1. Ge5 Si3 Sn2 (C2): GGA-PBEsol (remark: doubtful) mean electron mass 0.12 m_e
2. Cd1 Ge1 Mg1 O6 Sn1 (R3), uniaxial strain ε = -1% along [1-100]: r²SCAN mean electron mass 0.26 m_e
3. Be1 Cd2 Se4 Zn1 (Pm), (100) plane strained biaxially by +0.75%: mBJ mean electron mass 0.20 m_e
4. Hf3 O8 Ti1 (P-43m): GGA-PBEsol mean electron mass 2.05 m_e
5. NaSbO3 (P4/mbm): r²SCAN mean electron mass 0.35 m_e
6. Hf2 S3 Se1, sheet: WC mean electron mass 0.39 m_e
7. Nb1 O6 Pb2 Sb1 (Amm2): GGA-PBE (remark: doubtful) mean electron mass 0.60 m_e
8. Ag2 Ca1 O2 (I41/amd): r²SCAN mean electron mass 0.87 m_e
9. β-quartz GeO2 (P6222): AM05 mean electron mass 0.39 m_e
10. InGa3Al2As6 (P3m1), +1% biaxial strain in the (11-20) plane, other dimensions held: r²SCAN mean electron mass 0.07 m_e
11. strontium titanium oxide (SrTiO3) (P4mm), (001) plane strained biaxially by +1.6%: GGA-PBEsol mean electron mass 0.56 m_e; vs experiment: SrTiO3 (Pm-3m): electron mass 1.8 mₑ (roughly, a density-of-states mass, at light doping, below 9 K, from the electronic specific heat, on Nb-doped single crystals)
12. Ge3 N8 Si1 Sn2 (C2), (001) plane strained biaxially by +3.6%: GGA-PBE mean electron mass 0.14 m_e
13. titanium(IV) oxide (TiO2) (P3221), (0001) plane strained biaxially by -0.75%: GFN1-xTB (tight binding) mean electron mass 2.08 m_e; vs experiment: unstrained TiO2 (anatase, I41/amd): electron mass 1 m_e (approximate)
14. Ge3 Hf1 O8 (Immm), ε = +1.5% along [010], all other strain components zero: GGA-PBE mean electron mass 0.23 m_e
15. Al2 O6 Pb1 Ti1 (I-42m): GGA-PBEsol mean electron mass 1.42 m_e
16. Pt2 S6 Sn1 (P-3m1): PBE+D3(BJ) (remark: doubtful: the gap is so narrow that the bands may be inverted) mean electron mass 0.59 m_e
17. Br1 Cl3 K4 (Pmmm), (010) plane strained biaxially by -2.4%: LDA mean electron mass 0.35 m_e
18. Ba2 O9 Sr1 Ti3 (Cmmm), at 5 GPa: PW91 mean electron mass 0.56 m_e
19. La4 O9 Y2 (C2/m), (001) plane strained biaxially by -1.5%: GGA-PBEsol mean electron mass 1.18 m_e
20. ScGaO3 (R3c), -1% uniaxial strain along [0001]: GLLB-SC mean electron mass 0.50 m_e
21. Hf1 O8 Ti1 Zr2 (P-42m): GGA-PBE (remark: doubtful) mean electron mass 1.98 m_e
22. Ga3 In1 Se4 (P3m1): PBE+D3 mean electron mass 0.09 m_e
23. F2 Lu1 Se2 Y1 (R-3m), (0001) plane strained biaxially by +1.6%: GGA-PBE mean electron mass 0.54 m_e
24. Ga1 In1 O6 Zn3 (R3m), uniaxial strain ε = +2% along [0001]: GGA-PBE (remark: doubtful: the differences between the cells may be largely numerical noise or rounding) mean electron mass 0.17 m_e; vs experiment: unstrained Ga1 In1 O6 Zn3 (R-3m): electron mass 0.2 m_e (Seebeck coefficient against carrier density)
25. Al1 In1 Sb2 (P-4m2), uniaxial strain ε = -0.5% along [100]: PBE+D3(BJ) mean electron mass 0.04 m_e
26. Cu1 In1 O8 W2 (C2/c): GGA-PBEsol (remark: doubtful) mean electron mass 1.31 m_e
27. As1 Br1 Ca1 Cd1 (Pmm2), at 1 GPa: LDA mean electron mass 0.24 m_e
28. In1 O3 Sc1 (R3c), at 10 GPa: LDA mean electron mass 0.41 m_e
29. K1 Na1 Nb1 O6 Sb1 (F-43m), under biaxial strain of +3% in the (110) plane, other dimensions fixed: GGA-PBE (remark: doubtful) mean electron mass 0.33 m_e
30. CuGaW2O8 (P2), +1.5% biaxial strain in the (010) plane: GGA-PBE (remark: doubtful) mean electron mass 1.46 m_e
31. Rh2O3 (R-3c), +0.8% biaxial strain in the (0001) plane: GGA-PBEsol mean electron mass 2.39 m_e
32. Ba1 Hf2 O6 Sr1 (P4/mmm), at 3 GPa: GGA-PBE mean electron mass 0.48 m_e